{"compound": "Li2CdSi", "space_group": "F-43m", "method": "HSE06", "theoretical Eg [eV]": 0.32}
{"compound": "orthorhombic BeSiN2", "space_group": "Pna21", "method": "HSE06", "theoretical Eg [eV]": 6.49}
{"compound": "Hf2Mn3Ir", "space_group": "R-3m", "method": "r2SCAN", "remark": "the magnetic order is undecided", "largest atom-resolved magnetic moment [μ_B]": 3.09, "volume magnetization μ0M [T]": 0.00, "magnitude of the spin polarisation of the Fermi-level density of states [%]": 0.00, "energy gain of the FM state over the most stable alternative spin configuration [meV per magnetic atom]": -54}
{"compound": "LiVRhIn", "space_group": "F4̄3m", "method": "r2SCAN", "theoretical Eg [eV]": 0.47}
{"compound": "W₂CuGa₂Al₃", "space_group": "P4̄m2", "method": "revTPSS", "cell volume per atom [Å³ per atom]": 14.2}
{"compound": "MoPt₂", "space_group": "Immm", "method": "r2SCAN", "cell volume per atom [Å³ per atom]": 15.1, "expt.": "volume 14.77 Å³/atom (diffraction)"}
{"compound": "Ag2MgGeO4", "space_group": "I-4", "method": "HSE06", "HSE06 hole complexity factor": 4.2, "hole mass mh along the lowest-mass direction with the HSE06 hybrid functional [m₀]": 2.23, "largest principal hole effective mass (HSE06) [m₀]": 49.47, "HSE06 minimum direct VB1–VB2 splitting near the VBM [eV]": 0.13, "assured hole complexity factor calculated with the HSE06 hybrid functional": 4.0, "assured DOS mass md* for holes from HSE06 [m₀]": 6.94}
{"compound": "SrNbO₃", "space_group": "Imma", "method": "r2SCAN", "E_form [eV atom⁻¹]": -3.09}
{"compound": "LiGa6Si", "space_group": "Cmc21", "method": "r2SCAN's bands fitted to HSE06's (with spin-orbit coupling)", "band-gap energy of the bands employed, from HSE06 with spin-orbit coupling (SOC) [eV]": 1.27}
{"compound": "In₃SnO₆", "space_group": "R3̄", "method": "r2SCAN", "intraband plasma energy at the r2SCAN level [eV]": 3.54, "r2SCAN square-wire resistivity ρ (w = 8 nm, T = 300 K) [uOhm cm]": 56.6, "ρph(77 K) from Ziman's formula with r2SCAN [uOhm cm]": 0.86, "Drude momentum relaxation time at T = 300 K calculated with r²SCAN [fs]": 23.1, "temperature coefficient of the phonon-limited resistivity at 300 K in r2SCAN [% per K]": 0.478, "r2SCAN electrical resistivity anisotropy ratio (max/min)": 1.02}
{"compound": "Ta₂VN₅", "space_group": "Cmcm", "method": "HSE06", "theoretical Eg [eV]": 1.52}
{"compound": "Ba₂LaPN₄", "space_group": "P2₁/m", "method": "r2SCAN", "theoretical density [g/cc]": 5.50, "signed distance to the hull of all other phases (positive above) [meV/atom]": 9, "cohesive energy [eV atom⁻¹]": 5.03}
{"compound": "Te₃Se₃", "space_group": "R3̄", "method": "HSE06", "theoretical direct band gap [eV]": 1.52, "theoretical SOC-corrected band gap [eV]": 1.43, "expt.": "Se0.5Te0.5 (alloy, P3121): optical gap 0.75 eV (approximate, nominal composition, optical absorption)"}
{"compound": "Li₅MgHf₁₈N₂₄", "space_group": "Cm", "method": "r2SCAN", "total magnetic moment per atom [μ_B/atom]": 0.00}
{"compound": "tetragonal molybdenum disilicide", "method": "Boltzmann transport in two models of scattering (r2SCAN's bands fitted to HSE06's, with spin-orbit coupling)", "two-signed thermopower at 600 K [uV/K]": 20}
{"compound": "HfZrRu₂", "space_group": "Fm3̄m", "system": "spin-orbit: if heavy", "method": "Ziman's formula (on r2SCAN's electron-phonon coupling, with PBEsol's spin-orbit correction)", "phonon-limited TCR at 300 K (r2SCAN, including any SOC correction) [% per K]": 0.371}
{"compound": "Sc₂InS₄", "space_group": "C2/m", "method": "r2SCAN", "theoretical density [g/cc]": 3.48, "signed distance to the hull of all other phases (positive above) [meV/atom]": 61}
{"compound": "ilmenite TiSnO₃", "method": "HSE06", "theoretical Eg [eV]": 2.18, "expt.": "band gap 1.82 eV (powder, diffuse reflectance)"}
{"compound": "AlVO4", "space_group": "P-1", "method": "r2SCAN", "E_form [eV atom⁻¹]": -2.80}
{"compound": "Ba4Al6O13", "space_group": "I-43m", "system": "temperature: 300", "method": "Boltzmann equation in r2SCAN", "isotropic average of the lattice thermal conductivity tensor at 300 K (Boltzmann transport, r2SCAN meta-GGA) [W/mK]": 1.61, "κ_lat along the lowest-conductivity axis (T = 300 K, BTE, r²SCAN) [W/mK]": 1.61, "ratio of largest to smallest principal lattice thermal conductivity at 300 K from the phonon Boltzmann equation at the r²SCAN level": 1.00, "mean fractional phonon linewidth ⟨Γ/ω⟩ at T = 300 K from r²SCAN [%]": 4.0, "off-diagonal fraction κOD/κL at 300 K (BTE, r2SCAN) [%]": 31.92}
{"compound": "AuO", "space_group": "I4₁/a", "method": "r2SCAN", "remark": "with spin-orbit coupling", "signed distance to the hull of all other phases (positive above) [meV/atom]": 57}
{"compound": "MgAl(BO₃)(CO₃)", "space_group": "R3", "method": "r2SCAN+rVV10", "modulus of rigidity [GPa]": 92, "elastic modulus (E) [GPa]": 229}
{"compound": "Nb₂Co₂InSb", "space_group": "P4̄m2", "system": "temperature: 300", "method": "r2SCAN+rVV10", "maximum directional lattice thermal conductivity at 300 K from the Boltzmann transport equation with r2SCAN [W/mK]": 19.32, "Tr(κL)/3 of the isotopically pure material at 300 K (BTE, r2SCAN functional) [W/mK]": 19.11, "four-phonon contribution to the total scattering rate of heat-carrying phonons at 300 K (BTE, r2SCAN) [%]": 3.5, "phonon mean free path at 50% cumulative lattice thermal conductivity at 300 K (BTE, r2SCAN) [nm]": 50.3, "lattice thermal conductivity along the a axis at 300 K from the Boltzmann transport equation with r2SCAN [W/mK]": 19.32, "lattice thermal conductivity along the b axis at 300 K (BTE, r2SCAN) [W/mK]": 19.32}
{"compound": "Zn2VN3", "space_group": "Imm2", "system": "temperature: 300", "method": "Boltzmann equation in PET-MAD, on a structure that the potential relaxed and DFT didn't", "coherence fraction κC/κL at 300 K (MLIP, BTE) [%]": 0.24, "relative weight of the four-phonon channel in the scattering of phonons that carry heat, from MLIP-based Boltzmann transport at 300 K [%]": 6.4, "phonon mean free path at 50% cumulative lattice thermal conductivity at 300 K (BTE, machine-learning potential) [nm]": 264.3, "lattice thermal conductivity along the a axis at 300 K from the Boltzmann transport equation with a machine learning interatomic potential [W/mK]": 48.65, "b-axis lattice thermal conductivity at 300 K (machine-learned interatomic potential, phonon BTE) [W/mK]": 47.38, "lattice thermal conductivity κL in the c direction at 300 K from the phonon BTE with a machine learning interatomic potential [W/mK]": 44.73}
{"compound": "Sc₃Hf₂Pt₂Au₃Sn₅", "space_group": "Imm2", "system": "temperature: 300, bands: hse06, carriers: holes, doping: 19", "method": "perturbation theory (r2SCAN)", "clamped-ion permittivity ε∞ used for AMSET transport calculations": 16.7}
{"compound": "Hf₃V₄O₁₆", "space_group": "P1̄", "system": "non-spin-polarized", "method": "r2SCAN+U", "modulus of rigidity [GPa]": 50.2, "elastic modulus (E) [GPa]": 134}
{"compound": "magnesium germanium phosphide (MgGeP₂)", "space_group": "I4̄2d", "system": "(103) surface", "method": "r2SCAN", "γ_surf [J/m²]": 0.89}
{"compound": "MgHg₅S₆", "space_group": "C2", "method": "HSE06", "total magnetic moment per atom [μ_B/atom]": 0.00}
{"compound": "SrCaTa₃NbSi₈O₂₈", "space_group": "P1", "method": "r2SCAN", "modulus of rigidity [GPa]": 37, "elastic modulus (E) [GPa]": 79}
{"compound": "Fe4Co4Al5Si3", "space_group": "P-43m", "system": "spin-orbit: if heavy", "method": "r2SCAN", "r2SCAN square-wire resistivity ρ (w = 8 nm, T = 300 K, any SOC correction included) [uOhm cm]": 29.6}
{"compound": "Li₃Ti₅Co₃Ni₂Ge₅", "space_group": "I4̄m2", "method": "r2SCAN", "theoretical density [g/cc]": 6.50, "signed distance to the hull of all other phases (positive above) [meV/atom]": 10, "cohesive energy [eV atom⁻¹]": 4.52}
{"compound": "Cu2HgO4", "space_group": "I41/a", "method": "r2SCAN+U", "signed distance to the hull of all other phases (positive above) [meV/atom]": 63}